DFT results

| Compound | Case | Functional | a-axis lattice constant [Å] | Mass density [g/cc] | Mean nearest-neighbour (NN) spacing [Å] | Distance from tungsten to the closest atom in its first coordination shell [Å] | Maximum first-shell bond length around tungsten [Å] | Strain along the (111) plane normal [%] | observed |
|---|---|---|---|---|---|---|---|---|---|
| cubic WO3 | -1.6% (111) biaxial strain | GGA-PBEsol | 3.792 | 7.066 | 1.896 | 1.896 | 1.896 | 1.922 | unstrained WO3 (P21/c): density 7.16 g/cm³; unstrained WO3 (Pm-3m): a = 3.772 Å (powder) |